Relaxed structures from a DFT study of 2H-WS2 (P63/mmc) with Ti on 4.17% of the W sites (7.7×10²⁰ cm⁻³); bulk layered crystal, periodic array of neutral dopants, at the undoped r2SCAN+rVV10 lattice

They can include metastable forms, forms that only their symmetry keeps from distorting, and reference structures, such as a clean host or a free molecule. Many lattices were held, and may come from another functional.

A doped cell (48 S, 1 Ti and 23 W atoms), relaxed in r2SCAN+rVV10 on the undoped crystal's lattice:
72
Lattice="0 -10.9829 0 -9.5115 -5.4914 0 0 0 -12.4942" pbc="T T T"
S -7.923 -15.541 -10.938
S -9.507 -12.798 -10.932
S -6.315 -12.827 -10.938
S -7.898 -10.086 -10.916
S -4.732 -10.086 -10.938
S -1.578 -10.05 -10.938
S -9.506 -7.299 -10.915
S -6.353 -7.336 -10.932
S -3.186 -7.336 -10.938
S -4.769 -4.594 -10.937
S -1.603 -4.594 -10.915
S -3.148 -1.846 -10.932
W -9.506 -14.624 -9.373
W -7.894 -11.914 -9.374
W -4.729 -11.915 -9.373
W -1.576 -11.873 -9.373
Ti -9.506 -9.157 -9.373
W -6.312 -9.175 -9.374
W -3.165 -9.157 -9.373
W -7.925 -6.382 -9.373
W -4.772 -6.424 -9.373
W -1.607 -6.423 -9.373
W -6.336 -3.666 -9.373
W -3.189 -3.684 -9.373
S -7.924 -15.542 -7.808
S -9.506 -12.798 -7.814
S -6.316 -12.827 -7.809
S -7.898 -10.085 -7.832
S -4.733 -10.086 -7.809
S -1.578 -10.05 -7.808
S -9.506 -7.3 -7.831
S -6.353 -7.337 -7.814
S -3.186 -7.336 -7.808
S -4.769 -4.595 -7.808
S -1.603 -4.594 -7.831
S -3.148 -1.845 -7.814
S -7.926 -11.897 -4.692
S -4.755 -11.898 -4.691
S -6.342 -9.153 -4.692
S -3.171 -9.152 -4.691
S 0 -9.152 -4.691
S -7.927 -6.407 -4.692
S -4.756 -6.407 -4.691
S -1.586 -6.405 -4.692
S -6.341 -3.661 -4.691
S -3.17 -3.662 -4.692
S 0 -3.661 -4.692
S -1.584 -0.915 -4.692
W -6.341 -12.813 -3.125
W -7.927 -10.067 -3.126
W -4.756 -10.067 -3.125
W -1.585 -10.068 -3.126
W -6.342 -7.322 -3.126
W -3.17 -7.321 -3.126
W 0 -7.321 -3.126
W -7.926 -4.576 -3.126
W -4.755 -4.576 -3.126
W -1.585 -4.576 -3.126
W -3.17 -1.831 -3.126
W 0 -1.831 -3.126
S -7.926 -11.897 -1.559
S -4.755 -11.898 -1.56
S -6.342 -9.153 -1.559
S -3.17 -9.152 -1.56
S 0 -9.152 -1.56
S -7.927 -6.407 -1.559
S -4.756 -6.407 -1.56
S -1.586 -6.405 -1.559
S -6.341 -3.661 -1.56
S -3.17 -3.662 -1.559
S 0 -3.661 -1.559
S -1.584 -0.915 -1.559
